Simulation summary

Crystal	Space group	Functional	Remark	Result	observed
ordered In$_{0.2}$Ga$_{0.4}$Al$_{0.4}$Sb	R3m	PET-MAD-S 1.6 (machine-learned potential)	-	shear modulus (Hill average) 25.24 GPa; Young's modulus (Hill average) 64.33 GPa; elastic constant C11 85.55 GPa; elastic constant C12 30.21 GPa; elastic constant C13 25.43 GPa; elastic constant C33 95.05 GPa	-
InGa2SbBi2	P3m1	PET-OMAD-S (machine-learned potential)	-	shear modulus (Hill average) 17.81 GPa; Young's modulus (Hill average) 46.57 GPa; elastic constant C11 68.68 GPa; elastic constant C12 28.49 GPa; elastic constant C13 23.60 GPa; elastic constant C33 74.60 GPa	-
ordered InSe$_{0.5}$S$_{0.5}$	P$\bar{6}$m2	PET-OMat-S+D3(BJ) (machine-learned potential)	-	shear modulus (Hill average) 14.79 GPa; Young's modulus (Hill average) 37.82 GPa; elastic constant C11 73.36 GPa; elastic constant C12 23.41 GPa; elastic constant C13 12.39 GPa; elastic constant C33 34.33 GPa	-
Ga$_{3}$Sb$_{2}$As	Imm2	PET-MAD-S 1.6 (machine-learned potential)	-	shear modulus (Hill average) 33.48 GPa; Young's modulus (Hill average) 83.08 GPa; Poisson's ratio (Hill average) 0.241; Vickers hardness (empirical estimate) 5.056 GPa; longitudinal speed of sound in a polycrystal 4.237 km/s; transverse speed of sound in a polycrystal 2.477 km/s	-
ordered Si$_{0.25}$Ge$_{0.75}$S$_{2}$	C2	SevenNet-l3i5 (machine-learned potential)	-	shear modulus (Hill average) 14.59 GPa; Young's modulus (Hill average) 34.65 GPa; Poisson's ratio (Hill average) 0.188; longitudinal speed of sound in a polycrystal 3.646 km/s; transverse speed of sound in a polycrystal 2.261 km/s; elastic Debye temperature 256.0 K	-
MoSeTe	P$\bar{6}$m2	MACE-MPA-0+D3(BJ) (machine-learned potential)	-	shear modulus (Hill average) 26.37 GPa; Young's modulus (Hill average) 66.93 GPa; elastic constant C11 133.9 GPa; elastic constant C12 33.78 GPa; elastic constant C13 19.24 GPa; elastic constant C33 59.64 GPa	-
full-Heusler VFe$_{2}$Al	-	DFT-PBEsol	-	shear modulus (Hill average) 147.8 GPa; Young's modulus (Hill average) 367.4 GPa; Poisson's ratio (Hill average) 0.243; longitudinal speed of sound in a polycrystal 7.876 km/s; transverse speed of sound in a polycrystal 4.587 km/s; elastic Debye temperature 677.0 K	-
zinc-blende MgSe	F-43m	DFT-r2SCAN	-	shear modulus (Hill average) 17.92 GPa; Young's modulus (Hill average) 48.07 GPa; elastic constant C11 63.79 GPa; elastic constant C12 43.67 GPa; elastic constant C44 26.38 GPa	-
Bi2O2BrI	P4mm	PBE+D3	-	shear modulus (Hill average) 22.98 GPa; Young's modulus (Hill average) 57.73 GPa; elastic constant C11 106.3 GPa; elastic constant C12 47.49 GPa; elastic constant C13 21.99 GPa	-
BiSbSe3	R3m	PBE+D3(BJ)	-	shear modulus (Hill average) 25.35 GPa; Young's modulus (Hill average) 62.86 GPa; elastic constant C11 90.07 GPa; elastic constant C12 24.31 GPa; elastic constant C13 25.44 GPa; elastic constant C33 47.89 GPa	-
InAl$_{2}$As$_{3}$	P3m1	PET-OMAD-S (machine-learned potential)	-	shear modulus (Hill average) 30.44 GPa; Young's modulus (Hill average) 78.51 GPa; elastic constant C11 108.5 GPa; elastic constant C12 41.59 GPa; elastic constant C13 34.56 GPa; elastic constant C33 121.4 GPa	-
Au$_{2}$AgPd	P$\bar{6}$m2	SevenNet-l3i5 (machine-learned potential)	-	shear modulus (Hill average) 28.99 GPa; Young's modulus (Hill average) 81.54 GPa; elastic constant C11 179.7 GPa; elastic constant C12 125.9 GPa; elastic constant C13 120.5 GPa; elastic constant C33 216.2 GPa	-
ordered Si$_{0.5}$Ge$_{0.5}$	Pmm2	DFT-PBEsol	-	shear modulus (Hill average) 55.55 GPa; Young's modulus (Hill average) 135.9 GPa; Poisson's ratio (Hill average) 0.223; Vickers hardness (empirical estimate) 8.388 GPa; longitudinal speed of sound in a polycrystal 6.323 km/s	-
zinc-blende BN	-	r2SCAN+D4	-	shear modulus (Hill average) 406.4 GPa; Young's modulus (Hill average) 908.7 GPa; elastic constant C11 828.4 GPa; elastic constant C12 180.6 GPa; elastic constant C44 472.9 GPa	shear modulus 405 GPa (cubic, polycrystal, 298 K), Young's modulus 850 GPa (cubic, polycrystal, bulk, 100 nm indent depth, nanoindentation), C11 820 GPa (cubic, 298 K), C12 190 GPa (cubic (c-BN)), C44 480 GPa
Y2GaInN4	R3m	MACE-MPA-0+D3(BJ) (machine-learned potential)	doubtful: the cell is unstable against strain in DFT	shear modulus (Hill average) 57.82 GPa; Young's modulus (Hill average) 155.2 GPa; elastic constant C11 256.2 GPa; elastic constant C12 130.6 GPa; elastic constant C13 95.07 GPa; elastic constant C33 316.4 GPa	-
PdAuAg2	Pmm2	PET-MAD-S 1.6 (machine-learned potential)	-	shear modulus (Hill average) 34.44 GPa; Young's modulus (Hill average) 94.05 GPa; Poisson's ratio (Hill average) 0.365; longitudinal speed of sound in a polycrystal 3.560 km/s; transverse speed of sound in a polycrystal 1.640 km/s; elastic Debye temperature 214.7 K	-
Fe$_{3}$Co$_{2}$Cu$_{7}$	P$\bar{4}$m2	MACE-MPA-0 (machine-learned potential)	-	shear modulus (Hill average) 60.42 GPa; Young's modulus (Hill average) 159.3 GPa; elastic constant C11 189.6 GPa; elastic constant C12 115.7 GPa; elastic constant C13 130.6 GPa; elastic constant C33 183.1 GPa	-
VCrSi2	P21	PET-OMat-S (machine-learned potential)	-	shear modulus (Hill average) 96.38 GPa; Young's modulus (Hill average) 244.2 GPa	-
DyYN$_{2}$	P4/mmm	MACE-MPA-0 (machine-learned potential)	-	shear modulus (Hill average) 119.9 GPa; Young's modulus (Hill average) 287.9 GPa; elastic constant C11 320.5 GPa; elastic constant C12 76.21 GPa; elastic constant C13 82.75 GPa; elastic constant C33 316.3 GPa	-
Mn$_{6}$Ga$_{2}$CN	P4/mmm	PET-OMat-S (machine-learned potential)	-	shear modulus (Hill average) 76.51 GPa; Young's modulus (Hill average) 197.4 GPa; elastic constant C11 295.6 GPa; elastic constant C12 83.44 GPa; elastic constant C13 86.82 GPa; elastic constant C33 305.3 GPa	-
PbSrNb$_{2}$O$_{6}$	P4/mmm	SevenNet-0 (machine-learned potential)	-	shear modulus (Hill average) 59.14 GPa; Young's modulus (Hill average) 158.9 GPa; Poisson's ratio (Hill average) 0.343; longitudinal speed of sound in a polycrystal 5.961 km/s; transverse speed of sound in a polycrystal 2.911 km/s; elastic Debye temperature 406.7 K	-
ordered Ga$_{0.5}$Al$_{0.5}$P$_{0.5}$Sb$_{0.5}$	P3m1	PET-MAD-S 1.6 (machine-learned potential)	-	shear modulus (Hill average) 33.63 GPa; Young's modulus (Hill average) 84.97 GPa; elastic constant C11 102.2 GPa; elastic constant C12 38.74 GPa; elastic constant C13 30.05 GPa; elastic constant C33 139.3 GPa	-
MnFe$_{2}$Pt$_{2}$Pd$_{7}$	Pmm2	PET-OMat-S (machine-learned potential)	-	shear modulus (Hill average) 65.55 GPa; Young's modulus (Hill average) 172.6 GPa; Poisson's ratio (Hill average) 0.316; longitudinal speed of sound in a polycrystal 4.483 km/s; transverse speed of sound in a polycrystal 2.324 km/s; elastic Debye temperature 315.1 K	-
WHf2SnS8	C2/m	PET-OMAD-S (machine-learned potential)	-	shear modulus (Hill average) 23.50 GPa; Young's modulus (Hill average) 56.72 GPa	-